Simulation summary

With r²SCAN, we obtain for K2PdBr4 (P4/mmm) a formation energy from the elements of -1.46 eV per atom. When it is measured, the formation enthalpy is -908.8 kJ/mol.

With PBE, we obtain for SrZrO3 (P4mm) (at 9 GPa) a ΔV/V0 of -5.565 %.

Calculations on CoNiCu (P3m1) with PBE yield a magnetization M of 0.72 μB/atom.

Calculations on In3GaP4 (P-43m) (-3.6% axial strain along [110] at fixed cross-section) with PBEsol yield a minimum optical phonon frequency ω_min at the Γ point (imaginary modes negative) of 60.10 cm-1.

Calculations on Sc2GeSiO7 (Cm) (at 8 GPa) with PBE yield a largest O–ligand distance in the first coordination shell of 1.757 Å and a ΔV/V0 of -5.379 %.

With MACE-MPA-0 (machine-learned potential), we obtain for Ru4Pt2NiAl7 (P4mm) a GH of 93.61 GPa, a VRH Young's modulus of 242.4 GPa, a C11 of 303.2 GPa, a C12 of 143.0 GPa, a C13 of 141.2 GPa and a C33 of 315.2 GPa.

Calculations on Al2SeS (R3m) with PBEsol+D3(BJ) yield an electron effective mass m* of 0.42 mₑ.

Calculations on Ga2PBi (R3m) (-3% axial strain along [0001] at fixed cross-section) with PBE yield a density of states within about 0.2 eV of the Fermi energy of 0.142 states/eV per atom, an energy difference ΔE with respect to the unstrained lattice of 7.806 meV atom⁻¹ and a σ_uniaxial (tensile > 0) of -3.062 GPa.

With PBE+D3(BJ), we obtain for 3R-MoS2 (R3m) ((0001)-plane biaxial strain: -3%) an average volume per atom of 16.4 Å³ per atom. Experimentally, unstrained MoS2 (R3m) has a volume of 17.73 Å³/atom (diffraction).

With r²SCAN, we obtain for DyPtBi (F-43m) a density of states within about 0.2 eV of the Fermi energy of 2.544 states/eV per atom, an average vF of 0.504 10⁵ m/s, a DOS spin polarization near EF of -94.06 % and a maximum spin magnetic moment on a single atom of 4.845 Bohr magnetons.

Calculations on CoAgInSb (Pmn21) with PBE yield a density of states within about 0.2 eV of the Fermi energy of 0.588 states/eV per atom, a DOS spin polarization near EF of -16.22 % and a maximum spin magnetic moment on a single atom of 0.602 Bohr magnetons.

Calculations on V2AsO5 (I41/amd) with PBE+U yield a lattice constant a of 5.686 Å and a unit cell dimension c of 12.70 Å.

Calculations on Ca2Pd2Ge (Fdd2) ((100)-plane biaxial strain: -0.5%) with CHGNet 0.3.0 (machine-learned potential) yield an energy difference ΔE with respect to the unstrained lattice of 0.173 meV atom⁻¹ and a direction-averaged in-plane stress σip (positive for tension) of -0.263 GPa.

With PBEsol, we obtain for Mn3Fe3Sn2N2 (P-4m2) ((100) biaxial strain, ε∥ = +1.6%, ε⊥ = 0) a magnetization M of 1.21 μB/atom.

With PBEsol, we obtain for CrGaO3 (R32) ((0001)-plane biaxial strain: +2.25%) an average volume per atom of 9.8 Å³ per atom.

Calculations on low cristobalite (SiO2) (at 6 GPa) with GW (G0W0@PBEsol) yield a computed electronic band gap of 8.98 eV. As measured, SiO2 (phase not stated) at ambient pressure has a band gap of 9.0 eV (300 K).